With r2SCAN+SOC, we obtain for a (100)-oriented surface of AsCSc3 (Cmcm) (3.5 Å thick film) a DOS near E_F (about ±0.2 eV) of 1.039 states/eV per atom.
Calculations on a (100)-oriented surface of CaFeGe2Mn (I-4m2) (7.7 Å thick film) with LDA yield a work function of 4.1 eV.
With mTASK, we obtain for the (100) surface of InGa4As4Sb (Imm2) (8.3 Å film) a calculated bandgap energy of 1.5 eV.
With GGA-PBEsol, we obtain for B on the C site in C2OTi6 (P42/mnm) (x_B = 25%) a DOS near E_F (about ±0.4 eV) of 0.613 states/eV per atom.
With GAM, we obtain for Ta on the Hf site in GeHfO3 (R3m) (on 1 of 9 sublattice sites) (remark: doubtful: it includes the strain energy of another functional's geometry) an energy of substitution of 3.7 eV.
With SCAN+rVV10, we obtain for Zn on the Cd site in CdCl3Fr (Pm-3m) (on 1 of 8 sublattice sites) (remark: doubtful: it includes the strain energy of another functional's geometry) an energy of substitution of 0.3 eV.
With LDA, we obtain for a (101)-oriented surface of Ag2InY3 (P4/mmm) (6.8 Å thick film) a DOS near E_F (about ±0.2 eV) of 1.002 states/eV per atom.
Calculations on Y2Sc2In2O (I4/mmm) with r²SCAN yield a volume per atom of 22 Å3/atom.
Calculations on a sheet of 14H polytype of lead iodide (layer count 3) with rVV10 yield an E_vac − E_VBM of 6.3 eV.
Calculations on a (001)-oriented surface of CaRhSn2 (Cmcm) (3.7 Å thick film) with GGA-PBEsol yield a work function of 4.3 eV.
With r²SCAN, we obtain for Mo4Ta3W2 (P-3m1) a DOS near E_F (about ±0.4 eV) of 0.472 states/eV per atom.
Calculations on a sheet of S4SnV (C2/m) (1-layer-thick film) with r2SCAN+D3(BJ) yield a calculated bandgap energy of 0.0 eV.
Calculations on BaS2Se2Sr5Te2 (Pm) with GGA-PBEsol yield a volume per atom of 32 Å3/atom.
With r²SCAN, we obtain for a neutral Ta-on-Si antisite in TaWSi (Pnma) (24-atom cell, from the pure elements) an energy of formation of 3.6 eV.
With HISS, we obtain for a neutral B interstitial defect in In8NiSc2 (P4/mmm) (33-atom simulation cell) a DOS near E_F (about ±0.4 eV) of 0.308 states/eV per atom.
With GGA-PBEsol, we obtain for F on the O site (site 4 of 4) in BaO6SnTi2 (P4mm) (on 1 of 24 sublattice sites) (remark: doubtful) a net magnetic moment of the simulation cell (spin only) of 0.111 μB and a highest spin moment of any atom of 0.015 μB.
Calculations on C on the P site in IrPTe (P21/c) (on 1 of 8 sublattice sites) with HSE (remark: doubtful: it includes the strain energy of another functional's geometry) yield an energy of substitution of 4.8 eV.
Calculations on TiTaNiAu (P4mm) with PET-OMat-S (machine-learned potential) yield a lowest optical phonon frequency at Γ (imaginary shown as negative) of 105.2 cm-1.
With mBEEF, we obtain for a (110)-oriented surface of FePtSc2 (P4/mmm) (11.2 Å thick film) a calculated bandgap energy of 0.0 eV.
Calculations on a neutral N interstitial defect in CuGeRh2 (Fm-3m) (vs. pure elements, 32 atoms/cell) with OFR2 (remark: doubtful: it includes the strain energy of another functional's geometry) yield an energy of formation of 2.7 eV.
Calculations on a (100)-oriented surface of ordered Hg0.4Zn0.6S0.8Se0.2 (I-4m2) (3.9 Å thick film) with HSE yield a calculated bandgap energy of 2.7 eV.
With r²SCAN, we obtain for Hf on the Nb site (next to 3 S and 3 Se) in ordered LiNbSe1.5S0.5 (P3m1) (on 1 of 8 sublattice sites) an energy of substitution of -0.9 eV.
With HSE, we obtain for the (11-20) surface of AgZnGa (P3m1) (8.8 Å film) a work function of 4.2 eV.
Calculations on Ga4Al3N7 (Cm) with HISS yield a calculated maximum bandgap in the neighbourhood of the Fermi energy of 4.860 eV and a calculated HOMO-LUMO gap of 4.860 eV.
With r2SCAN+D3(BJ), we obtain for HfTe5 (Cm) a calculated direct gap E_g,dir of 0.703 eV. As measured, HfTe5 (Cmcm) has a band gap of 0.03 eV (single crystal, Arrhenius fit of resistivity).
Calculations on a neutral H interstitial defect in ordered IrGa0.75Al0.25 (P4/mmm) (32-atom simulation cell) with HSE yield a DOS near E_F (about ±0.4 eV) of 0.203 states/eV per atom.
Calculations on A15 Nb3Pt (Pm-3n) with r2SCAN+SOC yield a DOS near E_F (about ±0.4 eV) of 1.048 states/eV per atom.
With HISS+SOC, we obtain for a (010)-oriented surface of AsRuSb (P21/c) (12.8 Å thick film) a calculated direct gap E_g,dir of 0.880 eV.
Calculations on CdInSbTe (R3m) with r²SCAN yield a calculated maximum bandgap in the neighbourhood of the Fermi energy of 0.464 eV and a calculated HOMO-LUMO gap of 0.464 eV.
Calculations on a neutral Y vacancy in OScY3 (Pm-3m) (vs. pure elements, 35 atoms/cell) with SevenNet-0 (machine-learned potential) yield an energy of formation of 1.4 eV.
Calculations on La4YSe5 (I4/mmm) with GGA-PBEsol yield a lowest optical phonon frequency at Γ (imaginary shown as negative) of 35.05 cm-1.
With r²SCAN, we obtain for GeSi7 (Pmma) a unit cell dimension a of 3.865 angstrom, a cell parameter along the b axis of 7.738 angstrom and a cell length c of 10.92 angstrom.